Simulation summary

With MACE-MPA-0 (machine-learned potential), we obtain for hcp copper (0001) (10.3 Å thick) a specific surface energy of 1.22 J/m^2. Measurements on Cu (phase not stated) find a mean surface energy of 1.72 J/m² (at the melting point).

Calculations on the (11-20) surface of ZnGeN2 (R3m) (9.7 Å film) with HSE06+D3(BJ) yield an ionization potential of 6.07 eV.

With revPBE, we obtain for tetragonal Zn<sub>2</sub>SiGeP<sub>4</sub> (No. 82) an E<sub>f</sub> of -0.28 eV/atom.

Calculations on a neutral O vacancy (site 2 of 3) in In2O3 (R3m) (35-atom cell, O-rich) with DFT (PBEsol) yield a defect formation energy of 3.09 eV.

With PBE+D3(BJ), we obtain for a free-standing 2D crystal of monoclinic WMoTe<sub>4</sub> (No. 8) (1 layer thick) an ionization potential of 4.74 eV.

With DFT (PBEsol), we obtain for Na3Li3Cl4I2 (P2/m) (remark: without LO-TO splitting) a highest Γ-point phonon frequency of 294 cm-1.

Calculations on a nanosheet of Sb4SSeTe4 (Cm, No. 8) (thickness of 2 layers) with PBE+D3(BJ) yield a cleaving energy of 0.50 J/m^2.

With PBE+D3(BJ), we obtain for the neutral Sb vacancy (next to 2 Se and 4 Te) in triclinic Sb<sub>4</sub>Se<sub>3</sub>Te<sub>3</sub> (No. 2) (30-atom supercell) a mean radial displacement of the defect's first coordination shell (positive outward) of 0.003 Å and a maximum host-atom displacement of 0.359 Å.

With DFT (PBEsol), we obtain for a neutral native La interstitial in cubic LaB<sub>6</sub> (lanthanum hexaboride) (No. 221) (28-atom supercell, B-rich conditions) a defect formation energy of 14.44 eV.

Calculations on Li2Pt3SN8 (R-3m) with DFT (PBE) yield a volume of 11.1 A^3/atom.

Calculations on a sheet of InGaSe2 with DFT (PBEsol) (remark: doubtful) yield an ionization potential of 6.07 eV.

Calculations on a free-standing 2D crystal of rhombohedral Ga<sub>3</sub>P<sub>3</sub>H<sub>2</sub> (No. 160) (1 layer thick) with DFT-LDA yield a cleaving energy of 0.28 J/m^2.

Calculations on monoclinic AlIn<sub>2</sub>Ga<sub>3</sub>P<sub>6</sub> (No. 8) with HSE06 hybrid DFT yield a computed electronic band gap of 1.23 eV.

With revPBE+D3(BJ), we obtain for sinoite (disilicon dinitride oxide) a computed electronic band gap of 5.23 eV.

Calculations on Na4TaSb3O12 (P-1) with r2SCAN meta-GGA yield a volume of 11.4 A^3/atom.

With DFT (PBE), we obtain for the neutral N vacancy (next to 1 Si) in rhombohedral ZnSiN<sub>2</sub> (zinc silicon nitride) (No. 160) (28-atom supercell) a maximum host-atom displacement of 0.276 Å.

Calculations on tetragonal Ti<sub>2</sub>Mo<sub>2</sub>CN (No. 119) with DFT (PBEsol) yield an E<sub>f</sub> of -0.69 eV/atom.

With PBE+D3(BJ), we obtain for Bi substituting for Ta in trigonal TaNbS<sub>3</sub>Se (No. 156) (1/4 substitution) a substitution energy of 4.31 eV.

Calculations on CrB-type ZrNi with DFT-LDA yield a density of states within about 0.2 eV of the Fermi energy of 0.711 states/eV per atom and an average electron speed at the Fermi level of 3.058 10⁵ m/s.

Calculations on orthorhombic Mn<sub>2</sub>CoIrSi<sub>2</sub> (No. 26) with PET-OMat-S (machine-learned potential) yield an arithmetic mean of the Voigt and Reuss shear moduli of 73.14 GPa, a modulus of elasticity (Hill average) of 189.4 GPa, a frequency of the highest optical mode at Γ in the computed cell of 422.1 cm-1, a mixing enthalpy with respect to Pnma MnCoSi and Pnma MnIrSi of 11.23 meV per atom, a ν<sub>H</sub> of 0.295 and a longitudinal wave velocity of the polycrystalline aggregate of 5.314 km s⁻¹.

Calculations on R-niobia (1 0 0) (12.9 Å thick) with revPBE yield an ionization potential of 5.52 eV. When Nb2O5 (phase not stated) is measured, the ionisation energy is 7.79 eV.

Calculations on the (010) surface of monoclinic Cu2GeS3 (Cc) (11.1 Å film) with PW91 yield a computed electronic band gap of 0.56 eV. In experiments on bulk Cu2GeS3 (Cc), the band gap is 1.65 eV (powder, 295 K, quantum-efficiency edge).

With WC, we obtain for rhombohedral K<sub>2</sub>ClI (11-20) (No. 166) (4.5 Å thick) a CBM depth below vacuum of 0.79 eV.

Calculations on the neutral Ta vacancy in monoclinic TaNbO<sub>5</sub> (No. 6) (28-atom supercell) with WC (remark: doubtful: the moment doesn't fit the electron count, so bands are partly filled on this k-mesh) yield a computed largest gap near E<sub>F</sub> of 1.186 eV and a computed HOMO-LUMO gap of 0.000 eV.